DFT results

DFT-r2SCAN predicts that Y3Ge7 (space group No. 65) has a mean atomic volume of 20.7 A^3/atom.
DFT-r2SCAN predicts that NiBa3Sb2O9 (space group No. 164) has a magnetic moment of 0.00 μB per atom.
DFT-r2SCAN gives CoFeAs4 (space group No. 10) (remark: the magnetic order is undecided) a magnetic moment of 0.00 μB per atom.
Measurements on MoB (I41/amd) find a volume of 10.23 Å³/atom (diffraction). DFT-r2SCAN predicts that CrB-type MoB has a mean atomic volume of 10.3 A^3/atom.
DFT-r2SCAN gives GaMgF5 (space group No. 20) a magnetic moment of 0.00 μB per atom.
r²SCAN+DMFT at 600 K with a fixed double counting, paramagnetic gives Ga3NiAc (space group No. 107) a DMFT bandgap Eg in the PM phase of 0.0 eV, a DMFT mass renormalization of 1.10, a Sommerfeld coefficient γ per formula unit from DMFT of 5.5 mJ/(mol K²), a max. local √⟨m_z²⟩ (DMFT) of 0.99 μB and a largest long-time local moment (z component, paramagnetic DMFT) of 0.00 μB.
DFT-HSE06 gives Fe2BaO4 (space group No. 36) a ΔEf of -2.17 eV atom⁻¹.
DFT-r2SCAN predicts that EuNiIn4 (space group Cmcm) has a shear modulus of elasticity of 33.9 GPa and a Young's modulus of 86 GPa.
the RPA on the volume (on r²SCAN's orbitals) predicts that Hf2CoCuSn2 (space group P3m1) has a V_RPA of 17.97 A^3/atom.
Measurements on GeO2 (phase not stated) find a cohesive energy of 5.01 eV per atom (heats of formation). AFQMC on cohesion (with the RPA's size correction) predicts that α-cristobalite GeO2 has an atomisation energy per atom calculated with AFQMC of 4.971 eV atom⁻¹ and a relative correlation contribution to the cohesive energy of 40 %.
r²SCAN+U predicts that Mg2MnWO6 (space group R3) has a mean atomic volume of 10.9 A^3/atom.
DFT-r2SCAN predicts that AlMg2 (space group No. 194) has a mean atomic volume of 20.4 A^3/atom.
In the lab, Ni2TlS2 (I4/mmm) shows a volume of 18.36 Å³/atom (diffraction). DFT-PBEsol gives Ni2TlS2 (space group No. 139) a mean atomic volume of 17.3 A^3/atom.
DFT-r2SCAN predicts that LaTh2Si6 (space group I41/amd) has an incompressibility of 100 GPa.
the RPA on the volume (on r²SCAN's orbitals) predicts that AlTh3C3 (space group No. 123) has a V_RPA of 18.96 A^3/atom.
PBEsol+DMFT at 600 K gives Ti4MgN5 (space group No. 71) a relative DMFT spectral weight of the magnetic ions at the poorer gap edge (taken as 0 for no gap or a gap set by a wide band) of 0.00 %.
Measurements on MoN (P63mc) find a band gap of 0 eV (hexagonal, ordered, a metal, no gap). PBEsol+DMFT at 600 K, paramagnetic predicts that delta-MoN (space group No. 186) has a DMFT mass renormalization of 1.12, a Sommerfeld coefficient γ per formula unit from DMFT of 1.7 mJ/(mol K²), a DMFT instantaneous local magnetic moment of 1.655 μB, a long-time local moment from DMFT of 0.07 μB and a DMFT bandgap Eg in the PM phase of 0.0 eV.
When LiOH·H2O (C2/m) is measured, the density is 1510 kg/m³, or 1.51 g/cm³ (monoclinic, 298 K). rev-vdW-DF2 gives LiOH·H2O (space group No. 12) a ρ of 1.52 g cm⁻³ and a formation energy ΔEcp relative to the most competing phases of -20 meV per atom.
DFT-PBEsol gives Al2CrMoB2 (space group No. 38) an incompressibility of 209 GPa.
an optimally tuned hybrid (PBE-based, with a spin-orbit correction) gives zinc-blende CuCl (space group No. 216) an offset of the lowest direct gap above the band gap, calculated with the optimally tuned hybrid of 0.00 eV.
r²SCAN+rVV10 gives TlSeS (space group No. 5) a calculated minimum direct band gap of 1.31 eV.
r²SCAN+rVV10 gives ordered AlSb0.25As0.75 (space group No. 215) a magnetic moment of 0.00 μB per atom.
DFT-HSE06 predicts that BaSiO3 (space group No. 62) has a calculated minimum direct band gap of 5.93 eV.
r²SCAN+rVV10 gives the (010) surface of POBr3 (space group Pnma) an E_vac − E_VBM of 7.08 eV.